## FeV$_3$O$_6$ (space group R3, No. 146)
r²SCAN+U results
net magnetic moment: 0.10 μB/atom

## CsCuThTe$_3$ (space group Pnma, No. 62), NSP calculation
r²SCAN+rVV10 results
density: 6.50 g/cm³
cohesive energy: 4.23 eV/atom

## Hg$_3$Re$_2$O$_8$S$_2$ (space group C2/c, No. 15)
HSE06 results
formation energy: -1.12 eV/atom

## elemental silicon (Si) (space group Pmmn, No. 59)
r2SCAN results
formation energy: 0.07 eV/atom

## CsHg2Br5 (space group Pmmn)
r²SCAN+rVV10 results
volume: 34.3 Å³/atom
measured: CsHg2Br5 (P21/m): volume = 35.19 Å³/atom (diffraction)

## Heusler Co$_2$FeSn (space group Fm$\bar{3}$m, No. 225)
r2SCAN results
net magnetic moment: 1.50 μB/atom
measured: Co2FeSn (Fm-3m): saturation moment per atom = 1.295 μB (film, 5 K, magnetometry)

## ordered Rb$_{0.5}$Na$_{0.5}$PO$_3$ (space group C2, No. 5)
HSE06 results
calculated band gap: 7.11 eV

## Rh$_2$Te (space group I4/mmm, No. 139)
PBE results
volume: 18.5 Å³/atom

## Y$_2$Pt$_2$HgPb$_2$ (space group P$\bar{4}$m2, No. 115)
r2SCAN results
volume: 23.5 Å³/atom

## ZrCoH3 (space group Cmcm), no spin
PBE results
formation energy: -0.41 eV/atom

## orthorhombic lanthanum orthotantalate
r²SCANh results
volume: 13.6 Å³/atom
measured: volume = 13.72 Å³/atom (diffraction)

## Cu3I2Cl (space group C2/m)
HSE06+D3 results
formation energy: -0.35 eV/atom

## NaBaF3 (space group Pm-3m)
r2SCAN results
net magnetic moment: 0.00 μB/atom

## NaAcVO$_4$ (space group P4/nmm, No. 129)
r2SCAN results
largest atomic moment: 0.67 μB
magnetisation: 0.00 T
lead of parallel spins over the best other order: -60 meV per magnetic atom

## CsGdPt$_4$Ga$_2$ (space group P$\bar{6}$m2, No. 187)
r2SCAN results
largest atomic moment: 7.01 μB
magnetisation: 0.00 T
size of the spin polarisation at Fermi level: 0.0 %
lead of parallel spins over the best other order: -1 meV per magnetic atom

## chromous orthosilicate (Cr$_2$SiO$_4$) (space group Fddd, No. 70)
PBE results
largest atomic moment: 2.63 μB
magnetisation: 0.00 T
lead of parallel spins over the best other order: -308 meV per magnetic atom